Q: What does GGA-PBEsol give for hexagonal TiPdGe (space group P-62m) ((0001)-plane biaxial strain: -1%)?
A: The volume per atom is 15.1 Å3/atom.
As measured, unstrained TiPdGe (P-62m) has a volume of 15.52 Å³/atom (293 K, diffraction).

Task: estimate the HSE03 result for monoclinic Sn3CO8 (space group C2).
Answer: calculated E_g 2.54 eV

Q: What does PET-OMAD-S (machine-learned potential) give for monoclinic CuAsO2 (space group P21/m) (P = 4 GPa)?
A: The enthalpy difference with respect to the P3m1 structure is -289.4 meV atom⁻¹.

Task: estimate the GGA-PBE result for B2 ruthenium aluminide ((001)-plane biaxial strain: -2.4%).
Answer: density of states within about 0.2 eV of the Fermi energy 0.760 states/eV per atom, mean magnitude of the group velocity on the Fermi surface 5.672 10⁵ m/s, E(ε) − E(0) 16.57 meV atom⁻¹ and mean biaxial stress (tension positive) -8.369 GPa

Q: What does PBE+D3 give for rhombohedral Sn2CGe (space group R3m)?
A: The density of states within about 0.2 eV of the Fermi energy is 0.340 states/eV per atom and the mean magnitude of the group velocity on the Fermi surface is 9.186 10⁵ m/s.

Q: What does LDA (VWN) give for Co3Pd (space group Imm2) (no spin) (remark: doubtful: it includes the strain energy of another functional's geometry)?
A: The ΔE vs. the FM-initialized calculation is 239.2 meV per Co atom.

Q: What does GGA-PBEsol give for zinc-blende GaP (space group F-43m)?
A: The calculated minimum direct band gap is 1.797 eV.
As measured, it has a smallest direct gap of 2.78 eV (298 K, at zone centre).

Q: What does GGA-PBE give for monoclinic La3ScO6 (space group Cm) (lattice parameters set to La3YO6 values) (remark: doubtful)?
A: The hole effective mass (harmonic mean over directions) is 3.193 mₑ.

Q: What does GGA-PBEsol give for monoclinic IrPt2Ni5Si8 (space group Pm) ((001)-plane biaxial strain: -2.4%)?
A: The maximum first-shell Ni–neighbour separation r_max is 2.744 Å and the lattice strain perpendicular to the (001) planes is 1.805 %.

Q: What does LDA give for B32 LiGa?
A: The volume per atom is 14.0 Å3/atom.
When it is measured, the volume is 14.67 Å³/atom (diffraction).

Q: What does GGA-PBEsol give for CuPt-ordered In0.5Al0.5P?
A: The crystal density is 3.708 g/cm3, the average nearest-neighbour interatomic distance is 2.408 Å, the unit-cell parameter a is 4.010 Å, the cell parameter along the c axis is 19.66 Å and the average distance from the P site to its 4 nearest neighbors is 2.458 Å.

Task: estimate the SevenNet-l3i5 (machine-learned potential) result for In2SbAlN4 (space group I-4) (remark: without LO-TO splitting).
Answer: ω_max(Γ) 616 cm-1

Task: estimate the B3LYP result for zinc blende scandium nitride (space group F-43m).
Answer: calculated minimum direct band gap 4.056 eV
In the lab, ScN (rock-salt, Fm-3m) shows a smallest direct gap of 2.1 eV.

Task: estimate the GGA-PBE result for rhombohedral Y3Pd4 (space group R-3) (P = 4 GPa).
Answer: volume change -3.909 %

Task: estimate the GGA-PBE result for Hf3CoNiSi3 (space group Amm2) (-1.6% biaxial strain in the (001) plane).
Answer: volume per atom 15.0 Å3/atom

Q: What does rev-vdW-DF2 give for rhombohedral GeBiSbS4 (space group R3m) ((0001)-plane biaxial strain: +1%)?
A: The lattice strain perpendicular to the (0001) planes is -1.101 %.